Computed values

[PET-OMat-S (machine-learned potential)] Hf₂MoC₃ (P6₃mc), +1.5% uniaxial strain along [11-20]: volume = 14.7 Å³ per atom
[GGA-PBEsol] AlGa₃Sb₄ (Cm), +1.2% biaxial strain in the (001) plane: volume = 29.2 Å³ per atom
[PBE+D3(BJ)] GeSSe (P3m1): volume = 20.8 Å³ per atom
[PET-MAD-S 1.6+D3(BJ) (machine-learned potential)] In₈Se₇S (P3m1): volume = 28.9 Å³ per atom
[MACE-MPA-0 (machine-learned potential)] InLuLa₂O₆ (R3): volume = 15.5 Å³ per atom
[MACE-MPA-0+D3(BJ) (machine-learned potential)] Zr₂GeSiO₈ (I4̄), -2.4% uniaxial strain along [110]: volume = 10.3 Å³ per atom
[rigid-ion Morse (force field)] GeSiO₄ (P6₃) (remark: doubtful): volume = 18.9 Å³ per atom
[MACE-MPA-0 (machine-learned potential)] NiCoFe₁₄ (Cmmm), -1.5% biaxial strain in the (001) plane: volume = 11.6 Å³ per atom
[GGA-PBEsol] CdPbH3F3 (Pmmm): volume = 17.9 Å³ per atom
[SevenNet-0+D3(BJ) (machine-learned potential)] ZnSnP2 (Fdd2), I-42d order: volume = 22.4 Å³ per atom
[WC] Zr₂HfN₃ (P2/m): volume = 11.8 Å³ per atom
[SevenNet-0 (machine-learned potential)] ReMoO5 (Cc), at 2 GPa: volume = 11.9 Å³ per atom
[SevenNet-l3i5 (machine-learned potential)] Cd₂STe (R3m), at 1 GPa: volume = 30.3 Å³ per atom
[PET-OMAD-S (machine-learned potential)] Ag₃Au (R3̄m): volume = 16.7 Å³ per atom
[GGA-PBEsol] Si₂CGe (P3m1): volume = 15.5 Å³ per atom
[GGA-PBEsol] PbNiTh (P6̄2m): volume = 22.0 Å³ per atom
[DFT-LDA] Cd6S2SeTe3 (Cm), +2% biaxial strain in the (001) plane: volume = 29.3 Å³ per atom
[GGA-PBE] Cd3Ag2 (P4/mmm): volume = 19.8 Å³ per atom
[PET-OMat-S (machine-learned potential)] NiCoTe₂ (R3̄m): volume = 18.5 Å³ per atom
[GGA-PBEsol] Li3BN2 (I41/amd): volume = 9.2 Å³ per atom [lab value: Li3BN2 (P42/mnm): volume = 9.45 Å³/atom (diffraction)]
[rigid-ion Morse (force field)] SnTi₂Ba₃O₉ (Cmmm), at 2.5 GPa: volume = 13.0 Å³ per atom
[GGA-PBE] SiGe (P6̄m2): volume = 22.0 Å³ per atom
[GGA-PBE] hcp Nb (P6₃/mmc): volume = 18.6 Å³ per atom [lab value: Nb (Im-3m): volume = 18.56 Å³/atom (diffraction)]
[SevenNet-l3i5 (machine-learned potential)] KLaSn2O6 (P4/mmm): volume = 13.8 Å³ per atom